DFT results

When TiIrPtAu (space group Pmmm) (on the lattice of TiIrPtNi) is calculated with optB88-vdW, the calculated energy band gap is 0.00 eV.
When Ca5TeSe4 (space group Immm) (at 0.5 GPa) is calculated with TASK, the calculated energy band gap is 3.04 eV.
When ordered Cd0.4Hg0.2Zn0.4Se (space group R3m) (on the lattice of Cd2HgZn2S5) is calculated with r2SCAN, the calculated energy band gap is 0.84 eV.
When FeCaSrBaO5 (space group Imm2) is calculated with PBEsol+SOC, the calculated energy band gap is 0.00 eV.
When the gallium niobium fluoride GaNbF6 (space group Fm-3m) is calculated with HSE06, the calculated energy band gap is 4.68 eV.
When the rubidium phosphide RbP3 (space group I4/mcm) is calculated with HSE06, the calculated energy band gap is 1.96 eV.
We ran HISS+SOC on fluorite-type strontium chloride (-2.4% uniaxial strain along [110]) and found that its calculated energy band gap is 7.30 eV. Experimentally, unstrained SrCl2 (Fm-3m) has a band gap of 7.5 eV.
When K2CdThTeS3 (space group Pm) is calculated with HSE06, the calculated energy band gap is 1.97 eV.
We ran LDA (VWN) on Au5Sn (space group R32) (at 10 GPa) and found that its calculated energy band gap is 0.00 eV. As measured, Au5Sn (R32) at ambient pressure has a band gap of 0 eV (a metal, no gap).
When K2TlBiI4Br2 (space group P1) is calculated with HSE06, the calculated energy band gap is 2.70 eV.
We ran DD-PBE0+SOC on cesium hexachloroniobate(V) (space group R-3) (at 4 GPa) and found that its calculated energy band gap is 4.00 eV.
When epsilon-iron monosilicide is calculated with TPSS, the calculated energy band gap is 0.21 eV. As measured, it has a band gap of 0.04 eV (approximate value, correlation-induced gap).
We ran HSE06 on Au2Ga2TeSe3 (space group C2) and found that its calculated energy band gap is 0.81 eV.
When intermetallic Ta3Ni2 (space group I4/mmm) is calculated with r2SCAN, the calculated energy band gap is 0.00 eV.
When YBaSe2F (space group P4/mmm) (-3% biaxial strain in the (001) plane) is calculated with QSGW, the calculated energy band gap is 3.08 eV.
We ran r2SCAN on the beryllium cadmium zinc sulfide BeCd2Zn2S5 (space group Imm2) and found that its calculated energy band gap is 2.26 eV.
We ran r²SCANh on Ca2Sr6N4Se (space group R3m) (+1.6% biaxial strain in the (0001) plane) and found that its calculated energy band gap is 0.95 eV.
We ran r²SCANh on the scandium indium nitride ScIn5N6 (space group P3m1) and found that its calculated energy band gap is 1.13 eV.
When Lu2O2S (space group P-3m1) (on the lattice of Sc2O2S) is calculated with HSE06, the calculated energy band gap is 4.43 eV. In the lab, Lu2O2S (P-3m1) shows an optical gap of 4.48 eV (at an unstated temperature, by diffuse reflectance, on a powder).
When intermetallic Ba3Mg2ZnCu6 (space group C2/m) is calculated with HSEsol, the calculated energy band gap is 0.00 eV.
We ran HSE12s on the silver bismuth fluoride AgBiF4 (space group I4_1/amd) and found that its calculated energy band gap is 5.37 eV.
When the hafnium zirconium oxide HfZrO (space group P3m1) (+3.6% shear strain between [0001] and [1-100]) is calculated with HSE06, the calculated energy band gap is 0.00 eV.
We ran HSE06 on ordered Ga0.4Al0.6As (space group R3m) (on the lattice of Ga2Al3P5) and found that its calculated energy band gap is 1.75 eV.
When intermetallic PtCo2 (space group Cmcm) is calculated with PBEsol+DMFT, the calculated energy band gap is 0.00 eV.
When intermetallic RuGa2 (space group Fddd) is calculated with WC (remark: doubtful: the gap is so narrow that the bands may be crossed or inverted), the calculated energy band gap is 0.13 eV. Measurements on RuGa2 (Fddd) find a band gap of 0.42 eV.
We ran r²SCAN+rVV10 on hafnium indium carbide (space group R3m) and found that its calculated energy band gap is 0.00 eV. Experimentally, Hf2InC (211 MAX phase, P63/mmc) has a band gap of 0 eV (a metal, no gap).
We ran rev-vdW-DF2 on beta-GaS (space group P63/mmc) and found that its calculated energy band gap is 1.44 eV. As measured, it has a band gap of 2.5 eV.
We ran GLLB-SC on Al3NAs2 (space group I-4m2) (+1.5% uniaxial strain along [110], other dimensions held) and found that its calculated energy band gap is 1.16 eV.
When the titanium molybdenum sulfide TiMoS4 (space group R3m) (-2.4% uniaxial strain along [1-100]) is calculated with GFN1-xTB (tight binding) (remark: doubtful: it relaxed to a cell whose proportions differ from the given one's by over 8%), the calculated energy band gap is 0.06 eV.
When the zinc indium tin oxide ZnIn2SnO6 (space group R3) is calculated with PBEsol+D3(BJ), the calculated energy band gap is 1.22 eV.
We ran ωB97X on the zirconium palladium oxide ZrPd2O6 (space group P-31m) (+0.5% uniaxial strain along [1-100]) (remark: doubtful: the k-points may have missed a band edge, or a crossing of bands) and found that its calculated energy band gap is 7.70 eV.
When In2GaAl3P6 (space group P-4m2) is calculated with r²SCAN+SOC, the calculated energy band gap is 1.85 eV.